1. SrMgGe (space group F-43m, #216): GGA-PBEsol C44 13.16 GPa, νH 0.281, longitudinal wave speed cL in a polycrystal 4.248 km s⁻¹, speed of sound (shear waves, polycrystal) 2.346 km s⁻¹, Debye temperature ΘD from the average sound velocity 255.3 K
2. ordered Ga0.5Al0.5As (space group P3m1, #156): GFN1-xTB (tight binding) C44 24.15 GPa, νH 0.292, estimated Vickers hardness (empirical correlation) 4.460 GPa, longitudinal wave speed cL in a polycrystal 4.733 km s⁻¹, speed of sound (shear waves, polycrystal) 2.566 km s⁻¹, Debye temperature ΘD from the average sound velocity 300.5 K
3. t-tellurium: PBE+SOC C44 26.97 GPa, νH 0.217, longitudinal wave speed cL in a polycrystal 2.528 km s⁻¹, speed of sound (shear waves, polycrystal) 1.520 km s⁻¹, Debye temperature ΘD from the average sound velocity 152.5 K [expt.: C44 31.8 GPa (single crystal), Poisson's ratio 0.33 (hexagonal), longitudinal speed of sound 2610 m/s, transverse speed of sound 1.41 km/s (polycrystal, 98% dense, ultrasonic pulse-echo), Debye temperature 152 K (calorimetric, limit T to 0 K)]
4. In3NP2 (space group P3m1): GGA-PBEsol (remark: doubtful) C44 27.55 GPa, νH 0.350, estimated Vickers hardness (empirical correlation) 3.881 GPa, longitudinal wave speed cL in a polycrystal 4.578 km s⁻¹, speed of sound (shear waves, polycrystal) 2.200 km s⁻¹, Debye temperature ΘD from the average sound velocity 263.2 K
5. SrSnHf2O6 (space group P4/mmm, #123): SevenNet-l3i5 (machine-learned potential) C44 58.31 GPa, νH 0.291, longitudinal wave speed cL in a polycrystal 5.928 km s⁻¹, speed of sound (shear waves, polycrystal) 3.221 km s⁻¹, Debye temperature ΘD from the average sound velocity 441.7 K
6. Ga2AlAs3 (space group P3m1, #156): MACE-MPA-0 (machine-learned potential) C44 29.30 GPa
7. CuCoNi (space group I4mm): SevenNet-l3i5 (machine-learned potential) C44 120.4 GPa, νH 0.321, longitudinal wave speed cL in a polycrystal 5.766 km s⁻¹, speed of sound (shear waves, polycrystal) 2.960 km s⁻¹, Debye temperature ΘD from the average sound velocity 442.0 K
8. Li2PCl5 (space group I4/m, #87): SevenNet-l3i5 (machine-learned potential) C44 6.88 GPa, νH 0.300, longitudinal wave speed cL in a polycrystal 4.509 km s⁻¹, speed of sound (shear waves, polycrystal) 2.411 km s⁻¹, Debye temperature ΘD from the average sound velocity 286.9 K
9. Ge3Hf3N8 (space group P-6, #174): MACE-MPA-0 (machine-learned potential) C44 22.99 GPa, νH 0.388, longitudinal wave speed cL in a polycrystal 4.350 km s⁻¹, speed of sound (shear waves, polycrystal) 1.861 km s⁻¹, Debye temperature ΘD from the average sound velocity 255.0 K
10. gallium nitride, on the lattice of AlN: PW91 C44 80.96 GPa, νH 0.369, longitudinal wave speed cL in a polycrystal 8.266 km s⁻¹, speed of sound (shear waves, polycrystal) 3.771 km s⁻¹, Debye temperature ΘD from the average sound velocity 574.7 K [expt.: GaN (P63mc): Poisson's ratio 0.23 (biaxial strain, survey of literature data, x-ray lattice strain); unstrained GaN (P63mc): longitudinal speed of sound 7.8 km/s (from the single-crystal elastic constants), transverse speed of sound 4.44 km/s (from the single-crystal elastic constants), Debye temperature 600 K (298 K); unstrained GaN (wurtzite, P63mc): C44 105 GPa (single crystal, bulk)]
11. CrMnP2 (space group P-3m1, #164): PET-OMat-S (machine-learned potential) C44 196.1 GPa, νH 0.262, longitudinal wave speed cL in a polycrystal 6.899 km s⁻¹, speed of sound (shear waves, polycrystal) 3.917 km s⁻¹, Debye temperature ΘD from the average sound velocity 559.4 K
12. HfHgGa (space group P-6m2): PET-OMAD-S (machine-learned potential) C44 62.73 GPa, frequency of the highest optical mode at Γ in the computed cell 199.2 1/cm, νH 0.343, longitudinal wave speed cL in a polycrystal 3.574 km s⁻¹, speed of sound (shear waves, polycrystal) 1.749 km s⁻¹, Debye temperature ΘD from the average sound velocity 220.9 K